Q: What does r2SCAN+U fit to orders, Monte Carlo give for Cr₂SrBa₂O₈ [P1, No. 1]?
A: The TC (energy-mapping method) is 16 K.

Task: estimate the r2SCAN+U fit to orders, Monte Carlo result for CrFeF₆ [R3̄, No. 148].
Answer: TC (energy-mapping method) 96 K

Task: estimate the r2SCAN+U fit to orders, Monte Carlo result for FeNiNa₂F₇ [Imma, No. 74] (transition: Curie).
Answer: TC (energy-mapping method) 88 K
Experiment gives it a Curie temperature of 88 K.

Q: What does r2SCAN+U fit to orders, Monte Carlo give for NiCoF6 [P21/c] (transition: Curie)?
A: The TC (energy-mapping method) is 142 K.

Q: What does r2SCAN+rVV10 fit to orders, Monte Carlo give for CoCrO3 [R3c] (transition: Curie)?
A: The TC (energy-mapping method) is 128 K.

Q: What does r2SCAN+rVV10 fit to orders, Monte Carlo give for CrSiTe₃ [R3̄, No. 148]?
A: The TC (energy-mapping method) is 66 K.
In experiments on it, the Curie temperature is 32 K.

Q: What does r2SCAN+U fit to orders, Monte Carlo give for V₃MgO₆ [P1, No. 1] (transition: Curie)?
A: The TC (energy-mapping method) is 146 K.

Task: estimate the r2SCAN fit to orders, Monte Carlo result for Na3Fe4O8 [P1] (transition: Curie).
Answer: TC (energy-mapping method) 992 K

Q: What does r2SCAN+U fit to orders, Monte Carlo give for VTiF₆ [R3̄, No. 148]?
A: The TC (energy-mapping method) is 76 K.

Task: estimate the r2SCAN fit to orders, Monte Carlo result for VO₂ [P2₁/c, No. 14] (transition: Curie).
Answer: TC (energy-mapping method) 179 K

Q: What does r2SCAN+U+rVV10 fit to orders, Monte Carlo give for spinel MnFe2O4 [Fd-3m] (transition: Curie)?
A: The TC (energy-mapping method) is 552 K.
In the lab, it shows a Curie temperature of 550 K (spinel, single crystal).

Q: What does r2SCAN fit to orders, Monte Carlo give for Cr₃CaCs₄I₁₂ [Im3̄, No. 204] (transition: Curie)?
A: The TC (energy-mapping method) is 350 K.